With MACE-MPA-0 (machine-learned potential), we obtain for MgHgZn2O4 [Ima2] a volume of 14 Å³ per atom.
With SevenNet-l3i5 (machine-learned potential), we obtain for the chromium gallium selenide Cr4GaSe8 [F-43m, #216] a volume of 22 Å³ per atom.
Calculations on HfTi3O8 [C222] (at 16 GPa) with GFN1-xTB (tight binding) yield a volume of 10 Å³ per atom.
With PBE, we obtain for the barium zirconium tin oxide Ba3ZrSn2O9 [Cmmm, #65] (under biaxial strain of -0.75% in the (001) plane) a volume of 15 Å³ per atom.
Calculations on ordered ZnS0.5Se0.5 [P3m1, #156] (under biaxial strain of +1% in the (0001) plane) with PBEsol yield a volume of 21 Å³ per atom.
Calculations on Mo4IrPt2Ag [Pmm2] with PBE yield a volume of 15 Å³ per atom.
With PBE+U, we obtain for Cs3B2V3O12 [P-62m] a volume of 13 Å³ per atom.
Calculations on SnGeSi2O8 [R3m, #160] with MACE-MPA-0 (machine-learned potential) yield a volume of 21 Å³ per atom.
Calculations on LuGa3O6 [Cm] with SevenNet-0 (machine-learned potential) yield a volume of 12 Å³ per atom.
With PBEsol, we obtain for Ag2In4Sn [I4mm] (+1.6% biaxial strain in the (100) plane) a volume of 23 Å³ per atom.
With PET-OMat-S (machine-learned potential), we obtain for the Hf-Bi compound Hf3Bi [P63/mmc, #194] a volume of 23 Å³ per atom.
Calculations on NbW3S4Se4 [Pm, #6] (ε_[010] = +0.75%, uniaxial) with GFN1-xTB (tight binding) yield a volume of 18 Å³ per atom.
Calculations on V3Al2B [P4132] with PBE yield a volume of 13 Å³ per atom.
With vdW-DF, we obtain for the magnesium bismuth titanium oxide MgBi2TiO6 [R-3, #148] a volume of 13 Å³ per atom.
Calculations on SnS [P-6m2] with PBEsol yield a volume of 23 Å³ per atom. Experiment gives SnS (Pnma) a volume of 24.31 Å³/atom (diffraction).
Calculations on monoclinic Li2ZrO3 (under biaxial strain of +1.5% in the (001) plane) with PBE yield a volume of 11 Å³ per atom.